Simulation summary

PBE+D3(BJ) gives an ultrathin sheet of Cd1 Pt1 Sb3 (I4mm, #107) (2-layer) (remark: doubtful) an electron work function of 4.35 eV.
PBEsol gives a B_N center (site 1 of 3) in ordered Zr₀.₂Ti₀.₈N (R3̄m, #166) (20% B-doped) a N(E) within ~0.4 eV of E_F of 0.373 states/eV per atom.
PBE gives a (110)-oriented B2 GaCo surface (4.1 Å thick film) a mean NN distance of 2.519 Å, a slab thickness d between the centres of the outermost atoms of 2.404 Å and a minimum interatomic distance of 2.519 Å.
HSE06 predicts that ordered GaTe₀.₅Se₀.₅ (R3m, #160) has a computed smallest valence-to-conduction band gap at the same k-point of 0.963 eV. In the lab, GaTe0.5Se0.5 (alloy, monoclinic, C2/m) shows a band gap of 1.8 eV (nanostructure, photoluminescence).
PBEsol gives a (112̄0)-oriented 211 MAX phase Nb₂AlC surface (6.2 Å thick film) (remark: doubtful: it includes the strain energy of another functional's geometry) a surface energy σ of 2.94 J/m^2.
PBEsol predicts that a (0001)-oriented β-tin nitride surface (3.4 Å thick film) has an electron affinity χ of 4.91 eV.
PBE predicts that C1 Hf4 N1 S2 (P3̄m1, #164) has a N(E) within ~0.4 eV of E_F of 0.326 states/eV per atom.
PBE+D3(BJ) predicts that an As_Te center in ordered SnS₀.₅SeTe₀.₅ (P3m1, #156) (biaxially strained by -1% in the ordered crystal's own (0001) plane, 1 out of 4) has a N(E) within ~0.4 eV of E_F of 0.254 states/eV per atom.
PBEsol predicts that a Ta_Nb center in Mo1 Nb1 W2 (Pmmm, #47) (12.5% Ta-doped) has a unit-cell edge length a of 3.169 Å, a cell length b of 4.471 Å, a unit-cell parameter c of 4.509 Å, a mean dopant–neighbour distance over the 8 closest atoms of 2.751 Å and a ΔV/V (per-atom volumes) of -0.008 %.
PBE predicts that the (11-20) surface of KYS2 (R-3m) (8.1 Å film) has an ionisation energy of 4.71 eV.
PBE0@PBE predicts that an ultrathin sheet of ordered Mg₀.₅Zn₀.₅Cl₂ (C2/m, #12) (2-layer) has an electron affinity χ of 2.56 eV.
MEAM (force field) gives a (110)-oriented titanium nitride surface (6.0 Å thick film) a surface energy σ of 2.62 J/m^2.
optB86b-vdW gives a neutral Mo-on-Ta antisite (next to 2 Mo and 6 Ta) in TaMo (R-3m) (32-atom cell, Ta-rich) (remark: doubtful: it includes the strain energy of another functional's geometry) an E_f of -0.15 eV.
HSE06@PBE gives In substituting for Ga in CuPt-ordered GaAlAs2 (R3m) (1 in 7) a computed maximum gap around the Fermi energy of 1.519 eV and a computed energy gap between occupied and unoccupied states of 1.519 eV.
r²SCAN gives CoIrNi6Ge4Si4 (Pm) (remark: doubtful: it includes the strain energy of another functional's geometry) a ΔH_f of -0.38 eV per atom.
TPSS predicts that an ultrathin sheet of indium monoselenide (R3m, #160) (3-layer) has an ionisation energy of 5.54 eV.
MEAM (force field) predicts that Al4 Ni3 (C2/m, #12) (remark: doubtful: it relaxed to a cell whose proportions differ from the given one's by over 8%) has an atomic volume of 12.7 A^3/atom.
PBEsol gives molybdenum an atomic volume of 15.4 A^3/atom. As measured, it has a volume of 15.57 Å³/atom (diffraction).
PET-OMat-S (machine-learned potential) predicts that a (010)-oriented Na1 S4 Sc1 Y2 surface (C2/m, #12) (7.7 Å thick film) has a surface energy σ of 0.90 J/m^2.
PBEsol+D3 gives a Hᵢ (q = 0) center in Al2 As3 In1 (P3m1, #156) (54-atom supercell, referenced to the pure elements) (remark: doubtful: it includes the strain energy of another functional's geometry) an E_f of 1.11 eV.
PBEsol predicts that a V_Ti (q = 0) center in tetragonal PTO (30-atom supercell) has a computed maximum gap around the Fermi energy of 1.151 eV.
vdW-DF-C09 gives Pd5PtGa2 (I4/mmm) (remark: doubtful: it includes the strain energy of another functional's geometry) a ΔH_f of -0.44 eV per atom.
PBE gives a (010)-oriented ordered In₀.₅Ga₀.₂₅Al₀.₂₅P surface (Cm, #8) (8.0 Å thick film) (remark: doubtful: it includes the strain energy of another functional's geometry) a surface energy σ of 0.59 J/m^2.
BLYP gives zincblende beryllium sulfide a computed E_gap of 3.49 eV. Measurements on it find a band gap of 5.5 eV.